Calculated properties

r²SCAN predicts that intermetallic Mg6Fe23 in Fm-3m, No. 225 has a largest atomic moment of 2.88 μB, a magnetisation of 1.70 T, a size of the spin polarisation at Fermi level of 32 % and a lead of parallel spins over the best other order of 41 meV per magnetic atom.
r²SCAN predicts that Ti5Ga3O in P63/mcm (remark: the magnetic order is undecided) has a largest atomic moment of 0.38 μB, a magnetisation of 0.00 T, a size of the spin polarisation at Fermi level of 0.00 % and a lead of parallel spins over the best other order of -4 meV per magnetic atom.
r2SCAN+U predicts that Ga2VO4 (gallium vanadium oxide) in Imma, No. 74 has a largest atomic moment of 2.15 μB, a magnetisation of 0.00 T, a size of the spin polarisation at Fermi level of 0.00 % and a lead of parallel spins over the best other order of -119 meV per magnetic atom.
r²SCAN gives intermetallic V2Mn3Ga in Cmmm, No. 65 a largest atomic moment of 3.16 μB, a magnetisation of 0.59 T and a size of the spin polarisation at Fermi level of 39 %.
r²SCAN predicts that LaO(O2) in Cmcm, No. 63 (remark: the magnetic order is undecided) has a largest atomic moment of 0.33 μB, a magnetisation of 0.00 T and a lead of parallel spins over the best other order of -1 meV per magnetic atom.
r²SCAN predicts that intermetallic La12Co6Ag in Im-3, No. 204 has a largest atomic moment of 0.96 μB, a magnetisation of 0.01 T, a size of the spin polarisation at Fermi level of 3 % and a lead of parallel spins over the best other order of -18 meV per magnetic atom.
r²SCAN gives NbMn2B4 in Immm a largest atomic moment of 2.37 μB, a magnetisation of 0.88 T, a size of the spin polarisation at Fermi level of 26 % and a lead of parallel spins over the best other order of 61 meV per magnetic atom.
In the lab, Mn3Ge (Pm-3m) shows an ordered moment of 0.87 μB (powder, for Mn, saturation magnetisation per Mn). In the lab, Mn3Ge (D0_22, I4/mmm) shows a saturation magnetisation of 0.09 T (298 K). r²SCAN predicts that L12 Mn3Ge has a largest atomic moment of 3.51 μB, a magnetisation of 0.00 T, a size of the spin polarisation at Fermi level of 0.00 % and a lead of parallel spins over the best other order of -115 meV per magnetic atom.